Calculated properties

Calculations on SrZn5 (F-43m, cubic) with PBEsol yield a lowest zone-center optical phonon frequency (negative if imaginary) of 59.74 cm⁻¹.
With LDA, we obtain for KAgSe (P4/nmm, tetragonal) a V/N of 23.7 A^3/atom. Experimentally, it has a volume of 25.84 Å³/atom (diffraction).
Calculations on calcium nitride fluoride (Ca2NF) (I4_1/amd, tetragonal) with MS0 yield a theoretical VBM–CBM gap of 2.10 eV.
Calculations on BeZn4S5 (I-4m2, tetragonal) with HSE06 yield a formation enthalpy of -0.99 eV per atom.
Calculations on CoNiTe2O2 (P4mm, tetragonal) ((001) plane strained biaxially by +2.4%) with PBEsol yield a V/N of 17.6 A^3/atom.
Calculations on Cu3Si2 (R-3m) with r2SCAN yield a lattice constant a of 2.681 angstrom, a c-axis length of 29.39 angstrom, a density ρ of 6.719 g/cm^3, a mean NN distance of 2.467 angstrom, a smallest first-neighbour distance of copper of 2.456 angstrom and a d_max from Cu to its first coordination shell of 2.681 angstrom.
Calculations on V2Os (P-3m1, trigonal) (using the Nb2Os cell parameters) with HSE06 yield a theoretical VBM–CBM gap of 0.00 eV.
Calculations on Hf2RuAu (Fm-3m, cubic) with LDA (remark: without LO-TO splitting) yield a highest optical phonon frequency at Γ of 139 cm⁻¹.
Calculations on NbIr (P4/mmm, tetragonal) (-1% axial strain in the [100] direction) with HSE06 yield a theoretical VBM–CBM gap of 0.00 eV. Experiment gives unstrained NbIr (phase not stated) a band gap of 0 eV (a metal, no gap).
Calculations on Ga2Se2Te (I4_1md, tetragonal) ((110) plane strained biaxially by -4.5%) with LDA yield an energy difference ΔE with respect to the unstrained lattice of 17.14 meV per atom and a mean biaxial stress (tension positive) of -2.447 GPa.
Calculations on Hf3PtAl3Si2 (P-62m, hexagonal) with HISS yield a DOS within ~0.2 eV of EF of 0.558 states/eV per atom.
Calculations on MgZnSSe (P6_3mc, hexagonal) with GLLB-SC yield a theoretical VBM–CBM gap of 3.39 eV.
With SCAN, we obtain for W6IrNi (Pm-3, cubic) a DOS within ~0.2 eV of EF of 1.080 states/eV per atom.
Calculations on BaPd (R-3m, rhombohedral) with r2SCAN (remark: doubtful) yield an electrical resistivity at 300 K of 22.7 μΩ-cm.
With PET-MAD-S 1.6 (machine-learned potential), we obtain for MgNbCu4 (F-43m, cubic) a formation enthalpy of 0.04 eV per atom.
Calculations on Pb3Sn2HgTe6 (C2/m, monoclinic) with r2SCAN yield a V/N of 32.9 A^3/atom.